{"formula": "Ca2V2O7", "sg": "P-1, No. 2", "case": "uniaxial strain ∥ [010]: +3%", "measured": "Ca2V2O7 (P-1): a = 6.668, b = 6.923, c = 7.018 Å (powder XRD, on the paper's own axes)", "xc": "r2SCAN", "cell parameter a [Å]": 6.646, "cell parameter along the b axis [Å]": 7.153, "c-axis length [Å]": 7.001, "density ρ [g/cm3]": 3.308, "average nearest-neighbour interatomic distance [Å]": 1.827, "minimum first-shell distance around V [Å]": 1.664}
{"formula": "YInGa2N4", "sg": "I-4", "xc": "r2SCAN", "cell parameter a [Å]": 4.891, "c-axis length [Å]": 9.269, "density ρ [g/cm3]": 5.980, "average nearest-neighbour interatomic distance [Å]": 2.025}
{"formula": "Cs2PuCl6", "sg": "P-3m1", "measured": "a = 7.43, c = 6.03 Å (K2GeF6 type, powder)", "xc": "PBEsol", "cell parameter a [Å]": 7.371, "c-axis length [Å]": 6.029, "density ρ [g/cm3]": 4.230, "average nearest-neighbour interatomic distance [Å]": 2.816, "minimum first-shell distance around Cs [Å]": 3.676, "maximum distance from Cs to its first-shell neighbors [Å]": 3.692}
{"formula": "Mg2HfTiN4", "sg": "P2/m, No. 10", "xc": "HSE06", "cell parameter a [Å]": 5.352, "cell parameter along the b axis [Å]": 3.098, "c-axis length [Å]": 5.354, "density ρ [g/cm3]": 6.567, "average nearest-neighbour interatomic distance [Å]": 2.145, "β (conventional cell) [degrees]": 109.4}
{"formula": "Na2Li2SrP2", "sg": "R-3m, No. 166", "xc": "PBEsol", "cell parameter a [Å]": 4.422, "c-axis length [Å]": 25.33, "density ρ [g/cm3]": 2.432, "average nearest-neighbour interatomic distance [Å]": 2.751}
{"formula": "Zn3TeS2", "sg": "I212121", "case": "+2% biaxial strain in the (001) plane", "xc": "r2SCAN", "cell parameter a [Å]": 4.081, "cell parameter along the b axis [Å]": 6.858, "c-axis length [Å]": 17.80, "density ρ [g/cm3]": 5.173, "average nearest-neighbour interatomic distance [Å]": 2.453, "minimum first-shell distance around Zn [Å]": 2.400}
{"formula": "Sn5S2SeTe2", "sg": "C2/m, No. 12", "xc": "r2SCAN", "cell parameter a [Å]": 14.26, "cell parameter along the b axis [Å]": 4.296, "c-axis length [Å]": 10.49, "density ρ [g/cm3]": 5.872, "average nearest-neighbour interatomic distance [Å]": 2.951, "β (conventional cell) [degrees]": 119.2}
{"formula": "SnGe2STe2", "sg": "Cm", "xc": "PBEsol", "cell parameter a [Å]": 7.157, "cell parameter along the b axis [Å]": 4.131, "c-axis length [Å]": 10.33, "density ρ [g/cm3]": 5.995, "average nearest-neighbour interatomic distance [Å]": 2.794, "mean interatomic distance between tin and its 3 nearest neighbouring atoms [Å]": 2.739}
{"formula": "Li2TlAsI6", "sg": "R-3, No. 148", "case": "uniaxial strain ∥ [0001]: +2%", "xc": "r2SCAN", "cell parameter a [Å]": 7.341, "c-axis length [Å]": 24.78, "density ρ [g/cm3]": 4.542, "average nearest-neighbour interatomic distance [Å]": 2.966, "minimum first-shell distance around As [Å]": 2.886, "maximum distance from As to its first-shell neighbors [Å]": 2.886}
{"formula": "Sb6S2Se2Te5", "sg": "C2/m, No. 12", "xc": "r2SCAN+D3(BJ)", "cell parameter a [Å]": 21.42, "cell parameter along the b axis [Å]": 4.140, "c-axis length [Å]": 10.49, "density ρ [g/cm3]": 5.858, "average nearest-neighbour interatomic distance [Å]": 2.849, "β (conventional cell) [degrees]": 104.2}
{"formula": "Ba2RuN2", "sg": "I4/mmm, No. 139", "xc": "r2SCAN", "cell parameter a [Å]": 4.165, "c-axis length [Å]": 13.07, "density ρ [g/cm3]": 5.914, "average nearest-neighbour interatomic distance [Å]": 2.251}
{"formula": "TeO2", "sg": "C2, No. 5", "case": "(100)-plane biaxial strain: +1.5%", "measured": "unstrained TeO2 (P41212): density 5.75 g/cm³", "xc": "r2SCAN", "cell parameter a [Å]": 7.561, "cell parameter along the b axis [Å]": 4.729, "c-axis length [Å]": 5.443, "density ρ [g/cm3]": 5.476, "average nearest-neighbour interatomic distance [Å]": 1.886, "minimum first-shell distance around Te [Å]": 1.850}
{"formula": "Ba2SrLa3Ca6", "sg": "I4mm", "xc": "r2SCAN", "cell parameter a [Å]": 6.204, "c-axis length [Å]": 28.71, "density ρ [g/cm3]": 3.064, "average nearest-neighbour interatomic distance [Å]": 3.839, "mean interatomic distance between barium and its 14 nearest neighbouring atoms [Å]": 4.355}
{"formula": "InGa3Te3Se", "sg": "P3m1, No. 156", "case": "(0001)-plane biaxial strain: +0.75%", "xc": "r2SCAN+D3(BJ)", "cell parameter a [Å]": 4.089, "c-axis length [Å]": 16.91, "density ρ [g/cm3]": 5.329, "average nearest-neighbour interatomic distance [Å]": 2.593, "minimum first-shell distance around Se [Å]": 2.660, "maximum distance from Se to its first-shell neighbors [Å]": 2.660}
{"formula": "ScPtLi2", "sg": "P4/mmm, No. 123", "case": "at p = 10 GPa", "xc": "r2SCAN", "cell parameter a [Å]": 3.653, "c-axis length [Å]": 4.460, "density ρ [g/cm3]": 7.083, "average nearest-neighbour interatomic distance [Å]": 2.583}
{"formula": "Sb2Se2Te", "sg": "R3m, No. 160", "case": "uniaxial strain ∥ [1-100]: -1.2%", "measured": "unstrained Sb2Se2Te (R3m): a = 4.112, c = 29.495 Å (diffraction)", "xc": "r2SCAN+D3(BJ)", "cell parameter a [Å]": 4.079, "c-axis length [Å]": 29.66, "density ρ [g/cm3]": 6.118, "average nearest-neighbour interatomic distance [Å]": 2.891, "minimum first-shell distance around Te [Å]": 2.950, "maximum distance from Te to its first-shell neighbors [Å]": 2.954}
{"formula": "Al2C", "sg": "P63/mmc, No. 194", "xc": "r2SCAN+D3(BJ)", "cell parameter a [Å]": 3.108, "c-axis length [Å]": 9.294, "density ρ [g/cm3]": 2.818, "average nearest-neighbour interatomic distance [Å]": 2.065}
{"formula": "TiSnPtS6", "sg": "R3, No. 146", "case": "(0001)-plane biaxial strain: -1.2%", "xc": "r2SCAN+D3(BJ)", "cell parameter a [Å]": 6.051, "c-axis length [Å]": 17.48, "density ρ [g/cm3]": 4.979, "average nearest-neighbour interatomic distance [Å]": 2.406, "minimum first-shell distance around S [Å]": 2.387, "maximum distance from S to its first-shell neighbors [Å]": 2.568}
{"formula": "InOCl", "sg": "Pmmn", "measured": "density 4.64 g/cm³", "xc": "r2SCAN+D3(BJ)", "cell parameter a [Å]": 3.535, "cell parameter along the b axis [Å]": 4.080, "c-axis length [Å]": 8.103, "density ρ [g/cm3]": 4.725, "average nearest-neighbour interatomic distance [Å]": 2.263, "mean interatomic distance between indium and its 6 nearest neighbouring atoms [Å]": 2.296}
{"formula": "coesite (SiO2)", "case": "(100)-plane biaxial strain: -1.2%", "measured": "SiO2 (moganite, monoclinic I2/a, C2/c): a = 8.711, b = 4.864, c = 10.714 Å (100 K, synchrotron X-ray powder diffraction, on the paper's own axes); unstrained SiO2 (α tridymite, C2/c): density 2270 kg/m³, or 2.27 g/cm³", "xc": "r2SCAN", "cell parameter a [Å]": 7.169, "cell parameter along the b axis [Å]": 12.25, "c-axis length [Å]": 7.049, "density ρ [g/cm3]": 2.955, "average nearest-neighbour interatomic distance [Å]": 1.606, "minimum first-shell distance around Si [Å]": 1.591}
{"formula": "Ni6Ge2Si", "sg": "P-62m, No. 189", "case": "(0001)-plane biaxial strain: -1%", "xc": "PBEsol", "cell parameter a [Å]": 6.306, "c-axis length [Å]": 2.963, "density ρ [g/cm3]": 8.551, "average nearest-neighbour interatomic distance [Å]": 2.315, "minimum first-shell distance around Ni [Å]": 2.259, "maximum distance from Ni to its first-shell neighbors [Å]": 2.963}
{"formula": "Sn2GeSi", "sg": "Pmm2, No. 25", "xc": "r2SCAN", "cell parameter a [Å]": 4.242, "cell parameter along the b axis [Å]": 4.298, "c-axis length [Å]": 6.116, "density ρ [g/cm3]": 5.035, "average nearest-neighbour interatomic distance [Å]": 2.559, "minimum first-shell distance around Sn [Å]": 2.609}
{"formula": "Cd3Se2Te", "sg": "Imm2", "xc": "r2SCAN", "cell parameter a [Å]": 4.443, "cell parameter along the b axis [Å]": 13.32, "c-axis length [Å]": 6.258, "density ρ [g/cm3]": 5.586, "average nearest-neighbour interatomic distance [Å]": 2.685}
{"formula": "ZrP2O6F2", "sg": "P-3m1", "case": "+2% biaxial strain in the (0001) plane", "xc": "r2SCAN+D3(BJ)", "cell parameter a [Å]": 5.569, "density ρ [g/cm3]": 3.198, "average nearest-neighbour interatomic distance [Å]": 1.572, "minimum first-shell distance around O [Å]": 1.513, "maximum distance from O to its first-shell neighbors [Å]": 1.513}